- La3ScO6 (R-3): HSE06 calculated smallest direct gap 5.64 eV
- Pb9TiO11 (P4): HSE06+D3 crystal density 9.37 g/cm^3
- SrCu2GeS4 (P3221): the study of doping limits (r2SCAN, against HSE06's band edges) E_C − E_F at the n-type doping limit 1.12 eV, p-type pinning level E_pin − E_VBM -0.22 eV, min(n-type doping limit below CBM, p-type doping limit above VBM) -0.22 eV
- ordered In0.875Al0.125As (F-43m): HSE06 valence band complexity factor N_v*K* from HSE06 1.9, m_h* in the lightest direction (HSE06) 0.49 m₀, HSE06 hole effective mass along the heaviest direction 0.49 m₀, minimum vertical separation between the two highest valence bands near the VBM (HSE06) 0.00 eV, assured HSE06 complexity factor for holes 1.9, assured HSE06 hole DOS effective mass 0.75 m₀
- wurtzite gallium(III) phosphide: PBEsol compression modulus 85 GPa [experimental value: GaP (F-43m): bulk modulus 91.43 GPa]
- α-cristobalite silicon dioxide: r2SCAN optical dielectric constant calculated with r2SCAN 2.20 [experimental value: electronic permittivity 2.202 (along c)]
- Sr2Rh3As3 (Immm): r2SCAN mean atomic volume 20.1 Å³ per atom
- Y4GaSe3 (Pm-3m), (100) facet: r2SCAN (remark: on the Y2GaSe side of (100), next to Ga and Y) activation barrier E_a for N2(ads) dissociation calculated with the r2SCAN functional 0.35 eV, r2SCAN energy of N2 fragments coadsorbed on neighboring sites -2.15 eV
- Mg2Ag5In (Pbam): r2SCAN shear elastic modulus 27 GPa, modulus of elasticity 73 GPa
- cubic PbTiO3 (Pm-3m): HSE06 calculated smallest direct gap 2.73 eV, crystal density 8.34 g/cm^3, E_hull (compound itself excluded from the hull) 46 meV/atom [experimental value: PbTiO3 (P4mm): density 7.9 g/cm³ (single crystal)]
- Cu2HgSiSe4 (Pmn21): r2SCAN lowest antisite pair formation energy 0.32 eV
- Ba2ZnS3 (Pnma): r2SCAN mean atomic volume 26.9 Å³ per atom [experimental value: volume 26.74 Å³/atom (diffraction)]